Simulation summary

compound; space group; lab value; functional; result
K2TlYO4; P2/m; -; DFT-HSE06; "calculated lowest direct bandgap 2.89 eV; calculated band gap with SOC 2.63 eV; calculated min. direct gap (incl. SOC) 2.86 eV"
Ca1 Cl6 Mn1 Pb1; P-31c, #163; -; DFT-HSE06; "calculated lowest direct bandgap 4.71 eV; calculated band gap with SOC 3.82 eV"
Ba1 O5 Pu1 Zn1; C2/c, #15; -; DFT-HSE06; calculated lowest direct bandgap 2.47 eV
Ga1 K1 P2 S7; C2, #5; -; DFT-r2SCAN; calculated lowest direct bandgap 2.41 eV
O4 Sr1 V2; Pmmn, #59; -; r2SCAN+U; calculated lowest direct bandgap 1.14 eV
Mg1 O1; Ibam, #72; "Mg1 O1 (Fm-3m): band gap = 7.77 eV (reflectance); Mg1 O1 (rocksalt, Fm-3m): band gap = 7.5 eV (approximate value)"; DFT-HSE06; "calculated lowest direct bandgap 4.82 eV; calculated band gap with SOC 4.82 eV"
Cr1 Mg2 O6 W1; P21/c, #14; -; DFT-HSE06; calculated lowest direct bandgap 1.34 eV
beta-LiVO(AsO4); -; -; DFT-HSE06; calculated lowest direct bandgap 3.52 eV
CdInCrS4; Imma; -; DFT-HSE06; calculated lowest direct bandgap 2.52 eV
Cu1 Ir1 O6 Zn2; P21/c, #14; -; DFT-HSE06; calculated lowest direct bandgap 1.23 eV
Ag1 O12 Pu3 Tl2; C2/m, #12; -; DFT-r2SCAN; "calculated lowest direct bandgap 0.78 eV; calculated band gap with SOC 0.55 eV"
F8 Li2 Sr1 Th1; I-4, #82; -; DFT-r2SCAN; "calculated lowest direct bandgap 7.88 eV; calculated band gap with SOC 7.62 eV"